Compound & Symmetry & System & Method & Remark & Theoretical band gap [eV] & expt. \\
\hline
AgNaO6Rb2Ti2 & C2 & - & HSE03 & - & 3.73 & - \\
BiGeSb3Te7 & P3m1 & (0001) biaxial strain, ε = -1.2% & GGA-PBE & - & 0.24 & - \\
BGa2InN4 & P3m1 & - & DFT-LDA & - & 1.01 & - \\
LiLa2FeO6 & R-3 & +2.4% biaxial strain in the (0001) plane, other dimensions held & HSE & doubtful: the step to a band edge, which was taken from another method's bands, may not hold here & 2.45 & - \\
spinel cobalt chromite & Fd-3m & -2.4% (001) biaxial strain, out-of-plane dimension fixed & GGA-PBEsol & - & 0.00 & unstrained CoCr2O4 (Fd-3m): band gap 2.5 eV (single crystal, 10 K, optical conductivity onset from reflectivity) \\
MgO2Zn & P3m1 & at 10 gigapascals & HSE06+D3(BJ)-ATM & - & 3.65 & MgO2Zn (alloy, P63mc): band gap 4.5 eV (film) \\
akimotoite (magnesium metasilicate) & - & - & PBE+D3(BJ) & - & 6.00 & MgSiO3 (enstatite, Pbca): band gap 8.8 eV (300 K, normal-incidence specular reflectance) \\
Bi2Sb2Se3Te3 & - & nanosheet, biaxial in-plane strain ε = -1.6% & HSE06@PBE & - & 0.80 & - \\
BaMnSb2 & I4/mmm & (001) biaxial strain, ε = +1% & GGA-PBEsol & - & 0.00 & - \\
AgAu2N & P4/mmm & +1% (001) biaxial strain, out-of-plane dimension fixed & HSE06+D3(BJ) & - & 0.75 & - \\
NaInW2O8 & P2 & - & GW (G0W0@PBEsol) & - & 4.56 & - \\
La2Ni8GaCu & P-6m2 & - & GGA-PBEsol & - & 0.00 & - \\